First-principles data

In experiments on VRh2Sn (I4/mmm), the volume is 15.04 Å³/atom (diffraction). When VRh2Sn (#139) is calculated with PET-OMat-S (machine-learned potential), the V/N is 15 Å3/atom.
When BiAlO2S (#99) is calculated with SevenNet-l3i5 (machine-learned potential) (remark: without LO-TO splitting), the highest Γ-point phonon frequency is 543 cm^-1.